{"compound": "Ba2PdCu", "space_group": "R3m", "method": "MACE-MPA-0 (machine-learned potential)", "E_f [eV atom⁻¹]": -0.33}
{"compound": "VPd", "space_group": "Pmma", "method": "PET-OMAD-S (machine-learned potential)", "E_f [eV atom⁻¹]": -0.21}
{"compound": "Li5AgH4At2", "space_group": "C222", "method": "HSE06", "cell volume per atom [A^3/atom]": 15.7}
{"compound": "Sc2CF2", "space_group": "R-3m", "method": "PET-MAD-S 1.6+D3(BJ) (machine-learned potential)", "elastic stiffness coefficient c44 [GPa]": 11.29, "Poisson's ratio (Voigt–Reuss–Hill average)": 0.261}
{"compound": "Cr3N2", "space_group": "R-3m", "method": "r2SCAN", "remark": "without LO-TO splitting", "highest optical phonon frequency at Γ [cm⁻¹]": 557}
{"compound": "Mg2ZnO3", "space_group": "Immm", "system": "+3.6% shear strain between [010] and [100]", "method": "DD-RSH-CAM", "computed minimum vertical band gap [eV]": 6.722}
{"compound": "LaZnSi", "space_group": "I4_1md", "method": "PBEsol", "in-plane ρλ product [10⁻¹⁶ Ω m²]": 16.59, "ρλ along the c-axis [10⁻¹⁶ Ω m²]": 17.42, "Poisson's ratio (Voigt–Reuss–Hill average)": 0.212, "polycrystalline longitudinal elastic wave velocity vl [km s⁻¹]": 5.206, "polycrystalline shear wave velocity [km s⁻¹]": 3.148, "Debye temperature ΘD from the average sound velocity [K]": 371.6}
{"compound": "Ga5PAs4", "space_group": "I-4m2", "system": "+0.8% biaxial strain in the (001) plane", "method": "PET-MAD-S 1.6 (machine-learned potential)", "cell volume per atom [A^3/atom]": 22.5}
{"compound": "HfTiTe4", "space_group": "Imm2", "method": "PET-OMat-S (machine-learned potential)", "maximum phonon frequency at Γ (simulation cell) [cm⁻¹]": 198.8}
{"compound": "calcium stannate", "space_group": "Cmcm", "system": "+2% uniaxial strain along [100], other dimensions held", "method": "PBEsol", "remark": "without LO-TO splitting", "highest optical phonon frequency at Γ [cm⁻¹]": 660}
{"compound": "Eu4O4SeS", "space_group": "C2/m", "method": "r2SCAN", "near-Fermi-level density of states (DOS, window half-width ≈ 0.4 eV) [states/eV per atom]": 0.752, "spin polarization P close to the Fermi level [%]": 94.86, "maximum phonon frequency at Γ (simulation cell) [cm⁻¹]": 445.5, "maximum site-projected spin moment [μB]": 6.123}
{"compound": "alpha-calcium fluoride", "method": "r2SCAN", "minimum optical phonon frequency ω_min at the Γ point (imaginary modes negative) [cm⁻¹]": 272.7, "κl,avg (300 K) [W/mK]": 12.38, "experiment": "thermal conductivity = 9.5 W/(m K) (fluorite, 298 K, natural)"}
{"compound": "Sr2AuO2Cl", "space_group": "R-3m", "method": "WC", "average electron effective mass [m0]": 0.67}
{"compound": "IrPb", "space_group": "Cmcm", "method": "PBEsol", "cell volume per atom [A^3/atom]": 20.7, "experiment": "IrPb (P63/mmc): volume = 19.21 Å³/atom (diffraction)"}
{"compound": "CuAu2Zn3", "space_group": "P4/mmm", "method": "HSE06", "remark": "without LO-TO splitting", "highest optical phonon frequency at Γ [cm⁻¹]": 180}
{"compound": "W3Mo", "space_group": "Cmmm", "system": "on the lattice of W3Cr", "method": "HSE06", "minimum optical phonon frequency ω_min at the Γ point (imaginary modes negative) [cm⁻¹]": 112.7}
{"compound": "MoAl", "space_group": "Fd-3m", "method": "AM05", "cell volume per atom [A^3/atom]": 14.7}
{"compound": "Cd2Hg2ZnSe5", "space_group": "R3m", "method": "PET-OMat-S (machine-learned potential)", "bulk modulus B [GPa]": 44}
{"compound": "MgLa2Y", "space_group": "P4mm", "system": "-0.8% biaxial strain in the (001) plane", "method": "SOGGA", "minimum optical phonon frequency ω_min at the Γ point (imaginary modes negative) [cm⁻¹]": 68.65}
{"compound": "SnGeSeTe", "space_group": "P4mm", "system": "at 1.5 GPa", "method": "MACE-MPA-0 (machine-learned potential)", "cell volume per atom [A^3/atom]": 27.5}
{"compound": "Ga2AlBN4", "space_group": "P-42m", "method": "PBEsol", "directional harmonic mean hole mass ⟨1/mh*⟩⁻¹ [m0]": 0.613, "Voigt–Reuss–Hill shear modulus [GPa]": 140.7, "Young's modulus (Voigt–Reuss–Hill average) [GPa]": 349.7, "elastic stiffness coefficient c11 [GPa]": 356.9, "elastic stiffness coefficient c12 [GPa]": 160.4}
{"compound": "SiSn", "space_group": "Iba2", "method": "r2SCAN", "remark": "doubtful; metallic, and in good metals electrons carry most of the heat; the lattice part leaves out scattering by electrons, so may be too high", "κl,avg (300 K, no isotope scattering) [W/mK]": 9.293}
{"compound": "AlHfTaO6", "space_group": "P4_2nm", "system": "on the lattice of ScHfTaO6", "method": "r2SCAN+D3(BJ)-ATM", "computed minimum vertical band gap [eV]": 3.321}
{"compound": "Ir7Al", "space_group": "Fm-3m", "method": "r2SCAN+rVV10", "near-Fermi-level density of states (DOS, window half-width ≈ 0.2 eV) [states/eV per atom]": 0.724}